First-principles data

## TiCoNi2 [P4/mmm]
GGA-PBEsol results
calculated electronic band gap: 0.00 eV

## Cd6S3Se4Sn [Cm]
GGA-PBEsol results
calculated electronic band gap: 0.00 eV

## CdO7Si2Zr [C2]
GW (G₀W₀@HSE06) results
calculated electronic band gap: 6.39 eV

## thiourea (CH4N2S) phase VI
HSE06+D3 results
calculated electronic band gap: 4.64 eV

## ordered SnSe0.25S0.75 [P-1]
evGW0@r2SCAN results
calculated electronic band gap: 0.57 eV
experiment: SnSe0.25S0.75 (alloy, orthorhombic, Pnma): smallest direct gap 1.2 eV (film, UV-Vis transmission)

## BrClH4Hg2N2 [Pmm2], +1.2% (001) biaxial strain
HSE results
calculated electronic band gap: 3.45 eV

## C8MoNb4Si3 [P3m1], +0.8% (0001) biaxial strain
SOGGA results
calculated electronic band gap: 0.00 eV

## TiSi2-type Al2Ru
sX-LDA results
calculated electronic band gap: 0.20 eV
experiment: band gap 0.3 eV (polycrystal, 95% dense, Arrhenius fit of resistivity above 500 K)

## BaCaSe3Zn [P1], P1 ordering, 67% unlike pairs
r²SCAN results
calculated electronic band gap: 2.26 eV

## RhSn2 [I4/mcm], ε_biax = +2% in the (110) plane, all other strains zero
GGA-PBEsol results
calculated electronic band gap: 0.00 eV
experiment: unstrained RhSn2 (C16, I4/mcm): band gap 0 eV (a metal, no gap)

## Ba2BiLi2Sb [P-6m2], [0001], [11-20] shear strain component = +3%
LDA results
calculated electronic band gap: 0.66 eV

## AuCNb2 [P63/mmc], ε_biax = +3% in the (11-20) plane, all other strains zero
vdW-DF2 results
calculated electronic band gap: 0.00 eV

## AlCo8 [I4/mmm], spins antiparallel between neighbouring (001) planes
mBEEF results
calculated electronic band gap: 0.00 eV

## AgBSe2 [C2/c]
HSE results
calculated electronic band gap: 1.70 eV

## Mo2Se8Zr [P-3m1]
HSE06+D3(BJ) results
calculated electronic band gap: 0.56 eV

## Au2Ni5Sb [I4/mmm], in the Ni5Mn2Sb lattice
LDA results
calculated electronic band gap: 0.00 eV

## Co5Ga4Al [P4/mmm], +1.5% uniaxial strain along [110]
r2SCAN+rVV10 results
calculated electronic band gap: 0.00 eV

## Rb3KIn4Sb4H4 [R3m]
r²SCAN results
calculated electronic band gap: 1.11 eV

## W3Pt [Pm-3n]
r2SCAN-L results
calculated electronic band gap: 0.00 eV

## ordered CaPbSb0.5P0.5As [P1]
HSE results
calculated electronic band gap: 0.72 eV

## Cd2PbSe4Zn [Cm], +0.8% (010) biaxial strain
GGA-PBEsol results
remark: doubtful: the gap is so narrow that the bands may be crossed or inverted
calculated electronic band gap: 0.14 eV

## MgRu4Ti3 [R-3m], +2% (0001) biaxial strain
HSE results
calculated electronic band gap: 0.00 eV

## B5AlN4P2 [R3], +1% biaxial strain in the (0001) plane
PBE0 results
calculated electronic band gap: 4.11 eV

## AgHfRhSn [F-43m], in the TiRhAgSn lattice
MS1 results
calculated electronic band gap: 0.00 eV

## Au2Ga2In [P63/mmc], [0001] axis strained uniaxially by +2%
LAK results
calculated electronic band gap: 0.00 eV

## AgCaGa3 [I-4m2]
OFR2 results
calculated electronic band gap: 0.00 eV

## O4SnW [Pnna]
r²SCAN results
calculated electronic band gap: 1.11 eV
experiment: band gap 1.7 eV (α, approximate)

## AuS2V [R-3m], at a pressure of 20 GPa
r²SCAN results
calculated electronic band gap: 0.00 eV

## AgPdSn6 [R-3]
r²SCAN results
calculated electronic band gap: 0.00 eV

## Au2InGaTe4 [I-42m], on the lattice of Ag2InGaTe4
HSE results
calculated electronic band gap: 0.00 eV

## Pb2FeNbO6 [Fm-3m], +1.6% uniaxial strain along [110]
HSE results
remark: not the ground state
calculated electronic band gap: 2.48 eV
experiment: unstrained PbFe0.5Nb0.5O3 (perovskite, Cm): band gap 2.67 eV (ceramic)

## ordered In4.5Ga0.5Pb [P4/mmm], ε_biax = +1.5% in the (010) plane, all other strains zero
GGA-PBEsol results
calculated electronic band gap: 0.00 eV